With DFT (PBEsol), we obtain for monoclinic Fe4Ni3Pt [No. 5] ([100] axis strained by +4.5%, remaining dimensions unchanged) a net magnetic moment μ of 1.6 Bohr magnetons per atom.
Calculations on tetragonal As4GeVZn2 [No. 121] (in the Zn2GeSiAs4 lattice) with HSE06 hybrid DFT yield a net magnetic moment μ of 0.1 Bohr magnetons per atom.
Calculations on orthorhombic NiPt [No. 51] (under 9 GPa) with r2SCAN meta-GGA yield a net magnetic moment μ of 0.7 Bohr magnetons per atom. As measured, Ni0.5Pt0.5 (alloy, Fm-3m) at ambient pressure has a saturation moment per atom of 0.22 μB (average moment per atom).
With r2SCAN meta-GGA, we obtain for A-gadolinium sesquioxide (shear strain of +3.6% between the [11-20] and [1-100] directions) a net magnetic moment μ of 2.8 Bohr magnetons per atom.
With revTPSS, we obtain for Fe3Co2Pt [P-3m1] a net magnetic moment μ of 2.2 Bohr magnetons per atom.
With r2SCAN meta-GGA, we obtain for MnFe3Co3Pt [Pmm2] (+2.4% biaxial strain in the (010) plane) a net magnetic moment μ of 2.3 Bohr magnetons per atom.
With HSE06 hybrid DFT, we obtain for trigonal CrN4TiW2 [No. 156] (P3m1-type order, 4% pairs of dissimilar atoms) a net magnetic moment μ of 0.4 Bohr magnetons per atom.
Calculations on Heusler Co2GeMn with DFT (PBEsol) yield a net magnetic moment μ of 1.2 Bohr magnetons per atom. In experiments on it, the saturation moment per atom is 1.27 μB (magnetisation measurement).